According to SevenNet-l3i5+D3(BJ) (machine-learned potential), wurtzite indium monoarsenide has a bulk modulus of 54 GPa. When InAs (cubic, F-43m) is measured, the bulk modulus is 58 GPa.
According to DFT-PBEsol, w-boron nitride (space group P6₃mc) has an energy of formation of -1.4 eV/atom. Experiment gives BN (P63mc) a formation enthalpy of -263.2 kJ/mol (powder, 298.15 K, fluorine bomb calorimetry).
At the DFT (r2SCAN) level, orthorhombic BiSb₃Se₂Te₄ (space group Imm2) (under 0.5 GPa) shows a volume of 30 Å³/atom.
According to PW91, rock-salt TiC (space group Fm-3m) has a density of states at the Fermi level of 0.148 states/eV per atom.
According to WC, monoclinic NiCoFe₂ (space group Cm) (under 10 GPa) has a theoretical band gap of 0.0 eV.
At the PBEsol0 level, monoclinic BiLaBaCl₈ (space group C2) shows a theoretical smallest direct gap of 5.050 eV.
At the DFT-PBE level, orthorhombic SnGe₂SiO₈ (space group Cmm2) shows an energy of formation of -1.8 eV/atom.
At the hybrid DFT (HSE06) level, AuScO2 (space group P63/mmc) (remark: doubtful: the step to a band edge, which was taken from another method's bands, may not hold here) shows a theoretical band gap of 3.1 eV.
At the rev-vdW-DF2 level, rock salt zirconium(III) nitride ([001] axis strained by +2.25%, remaining dimensions unchanged) (remark: without LO-TO splitting) shows a top optical phonon of 490 cm-1.
According to GFN1-xTB (tight binding), Ga4P3As (space group Pm) has a shear modulus (Hill average) of 35.62 GPa, a Young's modulus (Hill average) of 90.64 GPa, a Poisson's ratio (Hill average) of 0.272, a Vickers hardness (empirical estimate) of 5.379 GPa, a longitudinal speed of sound in a polycrystal of 5.296 km/s and a transverse speed of sound in a polycrystal of 2.963 km/s.
At the hybrid DFT (HSE06) level, tetragonal ordered Sc₀.₅Al₀.₅N (space group P4/mmm) (+1.6% biaxial strain in (100), no Poisson relaxation) shows a theoretical smallest direct gap of 1.817 eV.
At the DFT-PBEsol level, Ti3VO8 (space group Cmmm) (+2.4% biaxial strain in the (100) plane, other dimensions held) (remark: doubtful: the average over energy may be far from the value at the Fermi level itself, and can even change the other way) shows a density of states within about 0.4 eV of the Fermi level of 0.292 states/eV per atom and a spin polarisation near the Fermi level of 86.33 %.
At the DFT-PBE level, a freestanding sheet of SnTiF₈ (ε_biax = -1% in plane) shows a mean distance to the nearest neighbour of 1.881 Å, a height between the outermost atoms of 3.798 Å, a shortest distance from F to its first shell of neighbours of 1.783 Å and a longest distance from F to its first shell of neighbours of 2.065 Å.
According to HSE06@PBE, monoclinic HfSnSiO₆ (space group P2) (+2% (001) biaxial strain) has a theoretical band gap of 5.0 eV.
According to PET-OMat-S (machine-learned potential), hexagonal CaLiP (space group P6̄2m) has an energy of formation of -1.0 eV/atom.
According to DFT-PBEsol, orthorhombic ordered Si₁.₅Ge₀.₅C (space group Imm2) has a volume of 13 Å³/atom.